Simulation summary

Task: estimate the r²SCAN result for a (100)-oriented surface of Pd₄Sn (Fdd2) (film thickness 9.6 Å).
Answer: mean nearest-neighbour distance 2.706 angstrom, z_max − z_min of the slab's atomic positions 7.120 angstrom and minimum distance between any two atoms 2.682 angstrom

Q: What does GGA-PBEsol give for a (100)-oriented surface of LuAgTe₂ (P4̄2₁m) (film thickness 10.3 Å)?
A: The valence band maximum below the vacuum level is 5.16 eV.

Task: estimate the r²SCAN result for MnPd3Ga2 (P4/mmm).
Answer: cell volume per atom 14.6 A^3/atom

Task: estimate the r²SCAN result for a (100)-oriented surface of tetragonal CePdAl₃ (film thickness 4.3 Å).
Answer: calculated bandgap energy 0.00 eV
In experiments on bulk CePdAl3 (alloy, I4mm), the band gap is 0 eV (metallic, no gap).

Q: What does r²SCAN give for a neutral Mg-on-Sc antisite (site 1 of 2) in Mg3Sc6O (R-3m) (40-atom cell)?
A: The average outward breathing displacement of the defect's nearest neighbours is 0.036 angstrom and the maximum change in position of a host atom is 0.078 angstrom.

Task: estimate the mTASK result for molybdenum replacing cobalt (Mo_Co) in Co₂AlSi₂ (P3̄m1) (16.7% Mo doping).
Answer: DOS near E_F (about ±0.4 eV) 0.439 states/eV per atom

Q: What does r2SCAN+D3(BJ) give for a neutral Se vacancy (site 1 of 2) in Pt2S2SeTe (P3m1) (36-atom cell)?
A: The average outward breathing displacement of the defect's nearest neighbours is -0.014 angstrom and the maximum change in position of a host atom is 0.075 angstrom.

Q: What does optB88-vdW give for a (010)-oriented surface of GaAlB₂P₄ (Cm) (film thickness 3.5 Å) (remark: doubtful: it includes the strain energy of another functional's geometry)?
A: The γ_surf is 0.81 J m⁻².

Q: What does PET-OMat-S (machine-learned potential) give for indium replacing silicon (In_Si) (8-fold site) in UFe₅Si₃ (P4/mmm) (substitution level 1/12)?
A: The energy of substitution is 2.49 eV.

Task: estimate the HISS result for a film with its surfaces parallel to the (100) planes of Zr₂Ge (roughly 10 Å in thickness, outermost Zr sites occupied by Hf).
Answer: DOS near E_F (about ±0.2 eV) 0.754 states/eV per atom

Task: estimate the HSE12s result for Cd₃Zn₂Se₂Te₃ (Imm2).
Answer: effective mass of electrons 0.11 m_0

Task: estimate the PET-MAD-S 1.6 (machine-learned potential) result for a (111)-oriented surface of SrTl₃ (Pm3̄m) (film thickness 11.3 Å).
Answer: γ_surf 0.48 J m⁻²

Task: estimate the HSE result for sulfur replacing phosphorus (S_P) in Be₂GeSiP₄ (I4̄) (substitution level 1/16).
Answer: calculated widest DOS gap near the Fermi level E_F 1.328 eV and calculated HOMO-LUMO gap 0.000 eV

Task: estimate the GGA-PBEsol result for a (100)-oriented surface of NaAg₂AsO₄ (I4̄2m) (film thickness 12.3 Å).
Answer: valence band maximum below the vacuum level 5.69 eV

Task: estimate the r2SCAN+SOC result for the (100) surface of Ir3RhAl4 (I4/mmm) (10.6 Å film) (remark: doubtful).
Answer: DOS near E_F (about ±0.2 eV) 0.319 states/eV per atom

Q: What does r2SCAN+D4 give for CuS₂C₂O₆F₆ (P1̄)?
A: The hole eff. mass (directional harmonic avg.) is 3.740 m_0 and the max. atomic spin moment m_s is 0.757 Bohr magnetons.